DFT results

Q: What does PBE give for CdZn₅O₆ (space group #156) (+0.5% biaxial strain parallel to (0001))?
A: The energy relative to the unstrained structure is 0.287 meV/atom and the mean biaxial stress (tension positive) is 0.890 GPa.

Task: estimate the r²SCAN+rVV10 result for ScSbSe₂Te (space group #160).
Answer: average volume per atom 27.3 A^3/atom

Q: What does LDA (VWN) give for LiMgSn (space group #194)?
A: The average DOS within approximately ±0.2 eV of the Fermi level is 0.387 states/eV per atom.

Task: estimate the PBEsol result for Pt₆TiSi₂ (space group #174) (-2% biaxial strain parallel to (0001)).
Answer: average volume per atom 14.6 A^3/atom

Q: What does PBEsol give for Co₄N (space group #215)?
A: The calculated VBM–CBM gap is 0.00 eV.

Task: estimate the PBE result for hcp Re (space group P63/mmc) (at 5 GPa).
Answer: average DOS within approximately ±0.2 eV of the Fermi level 0.838 states/eV per atom and mean magnitude of the group velocity on the Fermi surface 5.606 10⁵ m/s

In experiments on Sb2WO6 (P-1), the band gap is 2.42 eV (nanostructure, UV-vis absorption edge of a suspension).
Q: What does LDA give for Sb2WO6 (space group Aea2) (-1% biaxial strain in the (001) plane)?
A: The calculated VBM–CBM gap is 1.08 eV.

Task: estimate the r²SCAN+rVV10 result for NbW₃S₇Se (space group #156) (+2% [1-100] uniaxial strain).
Answer: average DOS within approximately ±0.4 eV of the Fermi level 0.183 states/eV per atom

Q: What does r²SCAN+rVV10 give for WMo3S6Se2 (space group Cm) (at 2 GPa) (remark: doubtful)?
A: The electron effective mass is 0.54 m_e.

Q: What does PET-OMAD-S+D3(BJ) (machine-learned potential) give for Pb2ZrTiO6 (space group P4mm)?
A: The average volume per atom is 13.1 A^3/atom.

Task: estimate the PBEsol result for TiWN₂ (space group #123).
Answer: average volume per atom 9.6 A^3/atom

Q: What does PET-OMat-S (machine-learned potential) give for HfZrO₄ (space group #115) (2 GPa)?
A: The wavenumber of the lowest-lying optical phonon at the Brillouin zone centre (negative if imaginary) is 84.06 cm^-1.

Q: What does PBEsol give for InAlSe₃ (space group #167)?
A: The theoretical density is 5.591 g cm⁻³, the mean nearest-neighbour distance is 2.546 Å, the lattice parameter a is 6.711 Å, the cell parameter along the c axis is 17.30 Å and the ⟨dNN⟩ (Se site, 3-fold coordination) is 2.548 Å.

Q: What does PBEsol give for Ga4SbAs3 (space group P-43m)?
A: The average volume per atom is 24.2 A^3/atom.

Task: estimate the r2SCAN result for NbWAl₁₀ (space group #148) (+1% [0001] uniaxial strain).
Answer: average DOS within approximately ±0.4 eV of the Fermi level 0.205 states/eV per atom, energy relative to the unstrained structure 1.288 meV/atom and applied uniaxial stress (σ > 0 for tension) 2.603 GPa

Q: What does r2SCAN give for a sheet of MoSSe (remark: doubtful)?
A: The electron affinity (EA) is 4.64 eV.

Task: estimate the PET-MAD-S 1.6 (machine-learned potential) result for MgGeN₂ (space group #160).
Answer: wavenumber of the lowest-lying optical phonon at the Brillouin zone centre (negative if imaginary) 172.0 cm^-1

Experiment gives unstrained La2O3 (Ia-3) a volume of 18.62 Å³/atom (diffraction).
Task: estimate the revPBE result for hexagonal La2O3 (space group P-3m1) (-3% biaxial strain in the (0001) plane).
Answer: average volume per atom 16.6 A^3/atom

Q: What does PBEsol give for Cr₂WMoN₄ (space group #156) (-1.2% biaxial strain parallel to (0001)) (remark: doubtful)?
A: The lattice parameter a is 2.740 Å, the cell parameter along the c axis is 21.68 Å, the theoretical density is 10.36 g cm⁻³, the mean nearest-neighbour distance is 2.056 Å, the minimum first-shell coordination distance d_min of Mo is 2.141 Å and the largest Mo–ligand distance in the first coordination shell is 2.207 Å.

As measured, FeB4 (Pnnm) at ambient pressure has a volume of 7.28 Å³/atom (diffraction).
Task: estimate the PBEsol result for orthorhombic FeB₄ (10 GPa).
Answer: average volume per atom 6.8 A^3/atom

Task: estimate the MACE-MPA-0 (machine-learned potential) result for SrPbSc₄O₈ (space group #38).
Answer: bulk modulus B0 129 GPa

Q: What does LDA give for RbHgBr3 (space group Pm-3m)?
A: The wavenumber of the lowest-lying optical phonon at the Brillouin zone centre (negative if imaginary) is 21.91 cm^-1.

When TiO2 (anatase, I41/amd) is measured, the hole mass is 0.8 m_e (298 K).
Q: What does PBEsol give for brookite (TiO₂)?
A: The directional harmonic mean hole mass ⟨1/mh*⟩⁻¹ is 1.452 m_e.

Task: estimate the PBEsol result for Li₇NbO₆ (space group #146) (under biaxial strain of +2% in the (0001) plane, other dimensions fixed) (remark: doubtful).
Answer: electron effective mass 2.54 m_e